DFT results

According to r2SCAN, CdMn7O12 (space group Im-3) has a formation energy from the elements of -1.98 eV atom⁻¹.
At the PBE level, Y2IrAu (space group No. 225) shows a V/N of 21.7 A^3/atom.
Experimentally, ZrMnP (Pnma) has a saturation moment per atom of 0.6333 μB (orthorhombic TiNiSi-type, single crystal, 50 K, magnetometry). According to PBE, ZrMnP (space group No. 62) has a maximum local magnetic moment of 1.95 μ_B, a magnetisation μ0M of 0.52 T, an unsigned degree of spin polarisation at EF of 23 % and a FM stabilisation energy against the most favourable competing order of 34 meV per magnetic atom.
According to r2SCAN, CaVSi2O6 (space group No. 15) has a net magnetic moment μ of 0.00 μB/atom.
According to r2SCAN, NpSi2 (space group No. 141) has a net magnetic moment μ of 0.00 μB/atom.
According to r2SCAN, PaNiGa (space group No. 216) has a density ρ of 10.17 g/cm3, a formation energy with respect to competing phases of 53 meV/atom and an atomisation energy per atom of 5.10 eV atom⁻¹.
At the HSE06 level, RbRa2Nb3O10 (space group No. 8) shows a theoretical minimum direct band gap of 3.93 eV, a theoretical band-gap energy (incl. SOC) of 3.39 eV, a density ρ of 6.76 g/cm3 and a formation energy with respect to competing phases of 43 meV/atom.
According to PBE, RbAgTe (space group P4/nmm) has a V/N of 33.9 A^3/atom.
At the vdW-DF2 level, (Br2)(NH3)2 (space group No. 166) shows a V/N of 13.8 A^3/atom.
According to r2SCAN, TiBe2C2 (space group No. 164) has a formation energy from the elements of -0.54 eV atom⁻¹.
According to r2SCAN, CuAu-type MgIn has a density ρ of 5.09 g/cm3, a formation energy with respect to competing phases of -27 meV/atom, an atomisation energy per atom of 2.19 eV atom⁻¹ and a N(EF) of 0.36 per eV per atom.
According to r2SCAN, TlTaWO6 (space group No. 74) has a V/N of 15.4 A^3/atom.
Experimentally, Ni2TiAl (Fm-3m) has a density of 6.38 g/cm³ (DO3). At the PBE level, Ni2TiAl (space group Fm-3m) shows a density ρ of 6.22 g/cm3, a formation energy with respect to competing phases of -71 meV/atom, an atomisation energy per atom of 5.18 eV atom⁻¹ and a N(EF) of 0.90 per eV per atom.
At the r2SCAN+D4 level, HgC2H6 (space group P21/c) shows a theoretical electronic band gap of 4.39 eV.
At the r2SCAN+U level, WMoF6 (space group P21/c) shows a net magnetic moment μ of 0.00 μB/atom.
According to r2SCAN+U, SrCoGe2O6 (space group No. 12) (remark: the magnetic order is undecided) has a net magnetic moment μ of 0.30 μB/atom.
According to HSE06, Cr3IrO8 (space group No. 65) has an Eg (HSE06) of 0.00 eV.
At the G₀W₀@r2SCAN, before the exciton level, LiMg2AlF8 (space group P312) shows a theoretical Eg (G0W0, no excitonic correction) of 13.24 eV.
According to HSE06, Cs4PbSnBi4 (space group No. 23) has a V/N of 51.5 A^3/atom.
At the PBE level, Sc3As2 (space group No. 127) shows a density ρ of 4.76 g/cm3, a formation energy with respect to competing phases of 33 meV/atom, an atomisation energy per atom of 4.80 eV atom⁻¹ and a N(EF) of 0.92 per eV per atom.
According to r2SCAN+rVV10, CsNaSnSe2 (space group No. 62) has a V/N of 33.5 A^3/atom.
According to DD-r2SCANH with spin-orbit coupling, B4SeS3 (space group No. 164) has an energy by which the lowest direct gap exceeds the band gap with the DD-r2SCANH functional of 0.07 eV.
According to PBE, LuZnAl (space group No. 74) has a net magnetic moment μ of 0.00 μB/atom.
At the r2SCAN+rVV10 level, MnOF2·2H2O (space group C2/m) shows a maximum local magnetic moment of 2.12 μ_B, a magnetisation μ0M of 0.00 T and a FM stabilisation energy against the most favourable competing order of -237 meV per magnetic atom.